Q: What does PET-OMat-S (machine-learned potential) give for Ti2FeCo [P4/mmm, #123]?
A: The cell volume per atom is 13.0 Å³/atom.

Q: What does r²SCAN+rVV10 give for CeCo2Si2 [I4/mmm, #139]?
A: The cell volume per atom is 14.8 Å³/atom.
Experimentally, CeCo2Si2 (I4/mmm) has a volume of 15.34 Å³/atom (diffraction).

Task: estimate the PBE result for Ga3Al3As2PSb3(10-10) surface [P31m, #157] (18.8 Å thick).
Answer: average distance from each atom to its closest neighbor 2.496 Å, film thickness t from the outermost nuclear positions 17.66 Å and shortest interatomic distance 2.402 Å

Q: What does PBE+D3(BJ) give for the (100) surface of MgSiO3 [C2/m] (20.7 Å film)?
A: The electron affinity (EA) is 3.16 eV.

Task: estimate the SCAN result for B4P3N [P-43m, #215].
Answer: cell volume per atom 10.1 Å³/atom

Q: What does SCAN give for a (110) surface slab of GaSb (approximately 11 Å thick, with Bi on the outermost Sb sites)?
A: The electron affinity (EA) is 4.00 eV.

Q: What does PET-OMAD-S+D3(BJ) (machine-learned potential) give for scheelite LaNbO4(001) surface (8.6 Å thick)?
A: The specific surface energy is 0.71 J m⁻².

Q: What does PBE0@PBE give for zincblende ZnS(110) surface (3.8 Å thick)?
A: The computed lowest direct band-gap energy E_dir is 4.755 eV.
Experiment gives bulk ZnS (zinc blende, F-43m) a band gap of 3.68 eV (direct, bulk).

Task: estimate the revPBE result for Li on the Ni site (Li_Ni) in RbNiCl3 [P63/mmc, #194] (1 in every 6 substituted).
Answer: total spin magnetic moment of the cell 9 Bohr magnetons and largest local magnetic moment (spin contribution) 1.315 Bohr magnetons

Task: estimate the PBEsol result for thortveitite-type Sc2Si2O7(110) surface (5.1 Å thick).
Answer: electron affinity (EA) 3.29 eV

Q: What does PBE+D3 give for In9Ga3Se6TeS5 [P31m]?
A: The electron effective mass is 0.11 m_e.

Task: estimate the PBE result for YScCo4B4 [P4/mmm, #123].
Answer: unit-cell edge length a 3.515 Å and unit-cell parameter c 8.949 Å

Q: What does PBEsol give for W2GeSi3(010) surface [Amm2, #38] (9.1 Å thick) (remark: doubtful)?
A: The N(E) within ~0.2 eV of E_F is 0.489 states/eV per atom.

Q: What does HSE06@PBE give for InGaPAs(11-20) surface [R3m, #160] (4.1 Å thick)?
A: The ionization energy is 5.74 eV.

Task: estimate the MACE-MPA-0 (machine-learned potential) result for Hf3Mo2WN6 [P-62m, #189] (remark: doubtful: it relaxed to a cell whose proportions differ from the given one's by over 8%).
Answer: enthalpy of formation -0.90 eV atom⁻¹

Task: estimate the LDA result for a two-dimensional crystal of MnBi2Te4 [R-3m, #166] (2-layer stack) (remark: not the ground state).
Answer: ionization energy 4.74 eV

Task: estimate the PET-MAD-S 1.6 (machine-learned potential) result for A15 Ta3Au [Pm-3n, #223].
Answer: enthalpy of formation -0.04 eV atom⁻¹

Task: estimate the vdW-DF2 result for a two-dimensional crystal of WMoTe4 [Cm, #8] (2-layer stack).
Answer: computed lowest direct band-gap energy E_dir 1.008 eV

Q: What does SevenNet-l3i5+D3(BJ) (machine-learned potential) give for CsKSBr3I3 [R3m, #160]?
A: The cell volume per atom is 36.1 Å³/atom.

Q: What does LDA give for Hg3Zn5S8 [Pm, #6]?
A: The mean interatomic distance between mercury and its 4 nearest neighbouring atoms is 2.496 Å.

Task: estimate the LDA result for Zr2SiGe [P21/m, #11].
Answer: N(E) within ~0.2 eV of E_F 0.262 states/eV per atom

Task: estimate the AM05 result for Ge substituting for As (site 1 of 2) in Pd2As [P-62m] (16.7% Ge).
Answer: N(E) within ~0.4 eV of E_F 0.473 states/eV per atom

Q: What does r²SCAN+D3(BJ) give for Ga8Te3Se3S2 [Pm, #6]?
A: The unit-cell edge length a is 6.627 Å, the cell length b is 3.842 Å, the unit-cell parameter c is 16.29 Å, the density ρ is 4.971 g/cc, the average distance from each atom to its closest neighbor is 2.450 Å and the β angle of the conventional unit cell is 90.73 degrees.

Task: estimate the HSEsol result for a two-dimensional crystal of Pd2TeSe3 [P21, #4] (1L) (remark: doubtful).
Answer: electron affinity (EA) 3.82 eV

Q: What does PBEsol give for CsRbSnCl6 [F-43m, #216]?
A: The electron effective mass is 0.52 m_e.

Q: What does PBEsol give for CdSnAs2(11-20) surface [R-3m, #166] (6.0 Å thick)?
A: The average distance from each atom to its closest neighbor is 2.638 Å, the film thickness t from the outermost nuclear positions is 4.806 Å and the shortest interatomic distance is 2.582 Å.

Task: estimate the vdW-DF result for TaVP2(100) surface [Imm2, #44] (8.1 Å thick) (remark: doubtful: it includes the strain energy of another functional's geometry).
Answer: specific surface energy 2.60 J m⁻²

Task: estimate the PET-MAD-S 1.6 (machine-learned potential) result for Hg2SeTe [P3m1].
Answer: cell volume per atom 32.7 Å³/atom

Task: estimate the r2SCAN result for a two-dimensional crystal of PbSnSeS (remark: doubtful).
Answer: ionization energy 4.09 eV

Task: estimate the rev-vdW-DF2 result for a two-dimensional crystal of BN [Fmm2, #42] (1L).
Answer: ionization energy 5.97 eV

Task: estimate the WC result for AgTaS3(110) surface [Cmcm, #63] (6.5 Å thick).
Answer: electron affinity (EA) 5.07 eV

Task: estimate the PBE result for Fe3Co2Pd(100) surface [Cmmm, #65] (8.0 Å thick).
Answer: computed electronic band gap 0.00 eV